First-principles data

When Ga2Ca (P63/mmc) is measured, the formation enthalpy is -116 kJ/mol (give or take 0.05, at 298 K, by liquid-gallium solution calorimetry). GGA-PBEsol predicts that Ga2Ca [I4_1/amd] has a formation energy from the elements of -0.50 eV per atom.
LDA predicts that Ge2Ga2S5 [P-3m1] has a density of electronic states g(E) within roughly 0.2 eV on either side of the Fermi level of 0.108 states/eV per atom.